DFT results

Task: estimate the PBEsol+DMFT result for Cr(V) in PS8V4 (space group F-43m) (1 in 8).
Answer: largest lasting moment of a d shell in the paramagnet 0.614 μB and largest instantaneous moment of a d shell 1.881 μB

Q: What does r²SCAN give for Ir substituting for Co in FeCoSi (space group Pnma) (25% Ir)?
A: The density of states within about 0.4 eV of the Fermi level is 0.582 states/eV per atom, the spin polarisation near the Fermi level is -40.61 %, the net spin moment of the cell is 12.21 μB and the largest spin moment on one atom is 2.807 μB.

Q: What does HSE06 give for GePd3 (space group Pnma) (remark: doubtful: it includes the strain energy of another functional's geometry)?
A: The formation energy is -0.62 eV per atom.

Q: What does r²SCAN give for B2CaIr2(010) surface (space group Fddd) (6.9 Å film)?
A: The surface energy is 2.01 J/m².

Task: estimate the r²SCAN result for Mg2PdSc2 (space group I4/mmm).
Answer: formation energy -0.40 eV per atom

Task: estimate the HSE06 result for PbRuSiY (space group P21/m).
Answer: density of states within about 0.4 eV of the Fermi level 0.289 states/eV per atom

Q: What does GGA-PBEsol give for the (001) surface of CrCo4 (space group I4/m) (3.4 Å film) (remark: doubtful: the cells may be in different spin or electronic states, so their differences needn't come from the stated change)?
A: The density of states within about 0.2 eV of the Fermi level is 1.554 states/eV per atom, the spin polarisation near the Fermi level is -0.79 % and the largest spin moment on one atom is 3.441 μB.

When SSb2Se2 (alloy, Pnma) is measured, the band gap is 1.25 eV (nanostructure, optical absorption).
Task: estimate the rVV10 result for SSb2Se2 (space group R3m).
Answer: computed smallest direct gap 0.275 eV

Task: estimate the GGA-PBEsol result for CuInSn(11-20) surface (space group R-3m) (8.9 Å film).
Answer: density of states within about 0.2 eV of the Fermi level 0.348 states/eV per atom

Q: What does r²SCAN+D4 give for P(Te) (site 3 of 4) in Cd6SSeTe4 (space group P3m1) (1 in 12)?
A: The computed gap between filled and empty levels is 0.000 eV.

Task: estimate the r²SCAN+SOC result for V(Ba)⁰ in BaMg4Pd (space group Pmma) (24-atom cell).
Answer: density of states within about 0.4 eV of the Fermi level 0.547 states/eV per atom

Q: What does HSE06 give for AgLaSeTe (space group P21/c)?
A: The computed widest gap near the Fermi level is 1.237 eV and the computed gap between filled and empty levels is 1.237 eV.

Task: estimate the GGA-PBEsol result for AgF6KZr (space group P312).
Answer: elastic constant C13 15.93 GPa, elastic constant C33 19.20 GPa, elastic constant C44 9.99 GPa and Poisson's ratio (Hill average) 0.345

Q: What does HSE12s give for CoTe2 (space group C2/m)?
A: The density of states within about 0.2 eV of the Fermi level is 0.266 states/eV per atom.

Task: estimate the r²SCAN+rVV10 result for Mn(Ni)⁰ in F6MnNi (space group R-3) (32-atom cell).
Answer: net spin moment of the cell 23 μB and largest spin moment on one atom 3.952 μB

Q: What does HSE06 give for Na(Sr) in Pt3SnSr2 (space group R-3m) (1 in 8)?
A: The substitution energy is 0.69 eV.